Simulation summary

With optB86b-vdW, we obtain for brownmillerite-type Sr₂Co₂O₅ (Ima2, No. 46) a lattice constant a of 16.216 Å, a lattice constant b of 5.388 Å and a lattice constant c of 5.320 Å. Experiment gives it a = 15.778, b = 5.574, c = 5.47 Å (diffraction, on the paper's own axes).
With BEEF-vdW, we obtain for 1T-vanadium diselenide (P3̄m1, No. 164) (remark: the same as without the splitting, since it is a metal in BEEF-vdW) a highest phonon at Γ with LO-TO splitting of 305 cm⁻¹.
With B3LYP, we obtain for BaIn₂O₄ (P2₁/c, No. 14) a lattice constant a of 10.545 Å, a lattice constant b of 5.905 Å, a lattice constant c of 14.677 Å and a cell angle β of 110.44 degrees.
With revTPSS, we obtain for rutile manganese(II) fluoride (P4₂/mnm, No. 136) a calculated band gap of 2.26 eV. As measured, it has a band gap of 9.0 eV (rutile).